DFT results

Calculations on the neutral Va<sub>Sc</sub> defect (site 1 of 5) in Y<sub>3</sub>Sc<sub>5</sub>N<sub>8</sub> (space group #6) (supercell size: 32 atoms) with PBEsol0 (remark: doubtful: the moment doesn't fit the electron count, so bands are partly filled on this k-mesh) yield a calculated largest eigenvalue gap in the neighborhood of the Fermi level of 0.552 eV, a calculated energy of the lowest unoccupied state relative to the highest occupied state of 0.000 eV, a cell spin magnetic moment of 1.5 μB and a largest local magnetic moment (spin contribution) of 0.401 μB.
With HSE06, we obtain for the neutral Va<sub>As</sub> defect (site 2 of 6) in GaAlAs<sub>2</sub> (space group #156) (supercell size: 36 atoms) (remark: doubtful) a calculated largest eigenvalue gap in the neighborhood of the Fermi level of 0.617 eV, a cell spin magnetic moment of 1 μB and a largest local magnetic moment (spin contribution) of 0.127 μB.
Calculations on the Al<sub>Si</sub> defect in Ba<sub>2</sub>SiSe<sub>4</sub> (space group #40) (1 out of 4) with HSE06 yield a calculated largest eigenvalue gap in the neighborhood of the Fermi level of 3.480 eV and a calculated energy of the lowest unoccupied state relative to the highest occupied state of 0.000 eV.
With PBEsol, we obtain for the neutral Ca<sub>Mg</sub> defect in BaCaMgTe<sub>3</sub> (space group #63) (supercell size: 36 atoms) a calculated largest eigenvalue gap in the neighborhood of the Fermi level of 1.330 eV and a calculated energy of the lowest unoccupied state relative to the highest occupied state of 1.330 eV.
Calculations on the Sn<sub>Si</sub> defect in Ge<sub>9</sub>Si (space group #82) (1 out of 4) with r2SCAN+D3(BJ) yield a calculated largest eigenvalue gap in the neighborhood of the Fermi level of 0.490 eV and a calculated energy of the lowest unoccupied state relative to the highest occupied state of 0.490 eV.
Calculations on Ga4P2AsSb (space group P2221) with HSE06 yield a calculated largest eigenvalue gap in the neighborhood of the Fermi level of 1.285 eV and a calculated energy of the lowest unoccupied state relative to the highest occupied state of 1.285 eV.
With r2SCAN+D3(BJ)-ATM, we obtain for SrAsH (space group #11) a calculated largest eigenvalue gap in the neighborhood of the Fermi level of 0.862 eV and a calculated energy of the lowest unoccupied state relative to the highest occupied state of 0.862 eV.
Calculations on a neutral Ag vacancy in LaAgOSe (space group P4/nmm) (32-atom cell) with HSE06 yield a calculated largest eigenvalue gap in the neighborhood of the Fermi level of 2.309 eV and a calculated energy of the lowest unoccupied state relative to the highest occupied state of 0.000 eV.
Calculations on BaPbZr<sub>2</sub>O<sub>6</sub> (space group #8) with HSE06 yield a calculated largest eigenvalue gap in the neighborhood of the Fermi level of 4.959 eV and a calculated energy of the lowest unoccupied state relative to the highest occupied state of 4.959 eV.
Calculations on Sc<sub>3</sub>GaO<sub>6</sub> (space group #36) with HSE06 yield a calculated largest eigenvalue gap in the neighborhood of the Fermi level of 5.881 eV and a calculated energy of the lowest unoccupied state relative to the highest occupied state of 5.881 eV.
With M05-2X, we obtain for the neutral Mg<sub>Zn</sub> defect in Mg<sub>5</sub>ZnO<sub>6</sub> (space group #155) (supercell size: 48 atoms) a calculated largest eigenvalue gap in the neighborhood of the Fermi level of 7.970 eV and a calculated energy of the lowest unoccupied state relative to the highest occupied state of 7.970 eV.
Calculations on the neutral O<sub>i</sub> defect in CdSn<sub>3</sub>Zn<sub>2</sub>O<sub>6</sub> (space group #8) (supercell size: 24 atoms) with HSE06+D3(BJ) yield a calculated largest eigenvalue gap in the neighborhood of the Fermi level of 2.685 eV and a calculated energy of the lowest unoccupied state relative to the highest occupied state of 2.685 eV.
With HISS, we obtain for BeZnI4 (space group C2) a calculated largest eigenvalue gap in the neighborhood of the Fermi level of 4.573 eV and a calculated energy of the lowest unoccupied state relative to the highest occupied state of 4.573 eV.
With r²SCAN, we obtain for the Sn<sub>Sb</sub> defect in Rb<sub>3</sub>SbF<sub>6</sub> (space group #146) (1 out of 4) a calculated largest eigenvalue gap in the neighborhood of the Fermi level of 2.035 eV and a calculated energy of the lowest unoccupied state relative to the highest occupied state of 0.941 eV.
Calculations on Sn substituting for Ga in CsGaSe2 (space group C2/c) (1 in 8) with HSE06 yield a calculated largest eigenvalue gap in the neighborhood of the Fermi level of 1.752 eV and a calculated energy of the lowest unoccupied state relative to the highest occupied state of 0.000 eV.
With PBEsol, we obtain for the Al<sub>In</sub> defect in Na<sub>3</sub>Ca<sub>3</sub>InP<sub>4</sub> (space group #186) (1 out of 4) a calculated largest eigenvalue gap in the neighborhood of the Fermi level of 0.936 eV and a calculated energy of the lowest unoccupied state relative to the highest occupied state of 0.936 eV.
With HSE06, we obtain for the Zr<sub>Lu</sub> defect in LuCuO<sub>2</sub> (space group #166) (1 out of 7) a calculated largest eigenvalue gap in the neighborhood of the Fermi level of 2.845 eV, a calculated energy of the lowest unoccupied state relative to the highest occupied state of 0.687 eV, a cell spin magnetic moment of 1 μB and a largest local magnetic moment (spin contribution) of 0.363 μB.
With LDA, we obtain for the As<sub>S</sub> defect (site 1 of 2) in Zn<sub>4</sub>S<sub>2</sub>SeTe (space group #6) (biaxially strained by -2.4% in the (001) plane ({10-10} in parent hexagonal indices), 1 out of 8 replaced) a calculated largest eigenvalue gap in the neighborhood of the Fermi level of 0.788 eV and a calculated energy of the lowest unoccupied state relative to the highest occupied state of 0.000 eV.
With DD-PBE0+SOC, we obtain for the S<sub>Se</sub> defect in CsCuZnSe<sub>2</sub> (space group #67) (S doping level: 25%) a calculated largest eigenvalue gap in the neighborhood of the Fermi level of 3.415 eV and a calculated energy of the lowest unoccupied state relative to the highest occupied state of 3.415 eV.
Calculations on a potassium atom occupying a rubidium lattice site in Cd1 F7 Rb1 Zr1 (space group Cmcm, No. 63) (site fraction 1/4) with HISS yield a calculated largest eigenvalue gap in the neighborhood of the Fermi level of 8.641 eV and a calculated energy of the lowest unoccupied state relative to the highest occupied state of 8.641 eV.
Calculations on Al substituting for Ga in Ga4NPAs2 (space group I-42m) (1 in 16) with HSE06 yield a calculated largest eigenvalue gap in the neighborhood of the Fermi level of 1.079 eV and a calculated energy of the lowest unoccupied state relative to the highest occupied state of 1.079 eV.
With r2SCAN+D3(BJ), we obtain for the I<sub>Te</sub> defect in W<sub>2</sub>Mo<sub>2</sub>S<sub>7</sub>Te (space group #6) (1 out of 4) a calculated largest eigenvalue gap in the neighborhood of the Fermi level of 0.756 eV and a calculated energy of the lowest unoccupied state relative to the highest occupied state of 0.000 eV.
With LDA, we obtain for the Au<sub>Cu</sub> defect in 3R-YCuO<sub>2</sub> (1 out of 7) a calculated largest eigenvalue gap in the neighborhood of the Fermi level of 2.665 eV and a calculated energy of the lowest unoccupied state relative to the highest occupied state of 2.665 eV. Measurements on undoped YCuO2 (phase not stated) find an optical gap of 3.5 eV.
With HSE06, we obtain for the neutral O<sub>i</sub> defect in hexagonal lanthanum bromide (supercell size: 24 atoms) a calculated largest eigenvalue gap in the neighborhood of the Fermi level of 4.037 eV and a calculated energy of the lowest unoccupied state relative to the highest occupied state of 4.037 eV. In the lab, undoped LaBr3 (P63/m) shows an optical gap of 5.4 eV (10 K, synchrotron luminescence excitation spectra).
With DD-RSH-CAM, we obtain for the neutral Pb<sub>Cl</sub> defect in RbPbSbCl<sub>6</sub> (space group #149) (supercell size: 27 atoms) (remark: doubtful) a calculated largest eigenvalue gap in the neighborhood of the Fermi level of 2.829 eV.
Calculations on the Ni<sub>Mg</sub> defect (site 2 of 3) in wadsleyite (magnesium orthosilicate) (space group #74) (1 out of 16) with r2SCAN+rVV10 yield a calculated largest eigenvalue gap in the neighborhood of the Fermi level of 3.289 eV and a calculated energy of the lowest unoccupied state relative to the highest occupied state of 3.289 eV. Experimentally, undoped Mg2SiO4 (forsterite, Pnma) has a band gap of 8.4 eV (single crystal).
With HSE12, we obtain for the Mn<sub>Co</sub> defect (site 1 of 2) in tavorite-type LiCoSO<sub>4</sub>F (1 out of 4) a calculated largest eigenvalue gap in the neighborhood of the Fermi level of 5.667 eV, a calculated energy of the lowest unoccupied state relative to the highest occupied state of 5.667 eV, a cell spin magnetic moment of 14 μB and a largest local magnetic moment (spin contribution) of 4.442 μB.
With PBE0, we obtain for the F<sub>O</sub> defect in NiC<sub>4</sub>N<sub>2</sub>H<sub>8</sub>O<sub>4</sub> (space group #12) (1 out of 8) (remark: doubtful) a calculated largest eigenvalue gap in the neighborhood of the Fermi level of 2.955 eV.
Calculations on the Cr<sub>Zn</sub> defect (site 1 of 2) in 4H-zinc sulfide (space group #186) (1 out of 16) with HSE06 (remark: doubtful) yield a calculated largest eigenvalue gap in the neighborhood of the Fermi level of 1.756 eV. In the lab, undoped ZnS (4H, P63mc) shows a band gap of 3.85 eV.
Calculations on HgZnSe<sub>2</sub> (space group #31) with evGW0@r2SCAN yield a calculated largest eigenvalue gap in the neighborhood of the Fermi level of 0.514 eV and a calculated energy of the lowest unoccupied state relative to the highest occupied state of 0.514 eV.
Calculations on K<sub>2</sub>Cu<sub>4</sub>Nb<sub>2</sub>TeSe<sub>7</sub> (space group #8) (long dopant–dopant distance) with HSEsol yield a calculated largest eigenvalue gap in the neighborhood of the Fermi level of 2.190 eV and a calculated energy of the lowest unoccupied state relative to the highest occupied state of 2.190 eV.
With GLLB-SC, we obtain for the Te<sub>Ge</sub> defect (site 2 of 2) in germanium disulfide (space group #43) (1 out of 12) a calculated largest eigenvalue gap in the neighborhood of the Fermi level of 3.716 eV and a calculated energy of the lowest unoccupied state relative to the highest occupied state of 3.716 eV. Experiment gives undoped GeS2 (phase not stated) a band gap of 3.4 eV.